## ScCuS2 (space group P3m1, no. 156)
DD-RSH-CAM results
calculated E_gap: 2.44 eV
experimental value: band gap = 1.8 eV (optical absorption)

## Sn3Ge2Si7 (space group Cm, no. 8)
DFT (LDA) results
calculated E_gap: 0.00 eV

## silver(II) fluoride (space group P2_1/c, no. 14), +1% biaxial strain in the (001) plane
DFT-HSE06 results
calculated E_gap: 0.00 eV
experimental value: unstrained AgF2 (alpha-AgF2, Pbca): band gap = 2.2 eV (ceramic, spectroscopic ellipsometry)

## scandium oxide (space group P6_3/mmc, no. 194)
LDA (VWN) results
calculated E_gap: 2.94 eV
experimental value: Sc2O3 (Ia-3): band gap = 6.0 eV (approximate)

## CaCdSn (space group P6_3mc, no. 186)
DFT-r2SCAN results
calculated E_gap: 0.00 eV

## ordered CsAgZn0.5Hg0.5Se2 (space group C222, no. 21)
HSE03+SOC results
calculated E_gap: 0.95 eV

## Zr3O2S (space group P6_3/mmc, no. 194), on the lattice of Zr3C2S
OFR2 results
calculated E_gap: 0.00 eV

## Zr2As (space group I4/mmm, no. 139), +2% uniaxial strain along [001], other dimensions held
DFT-PBEsol results
calculated E_gap: 0.00 eV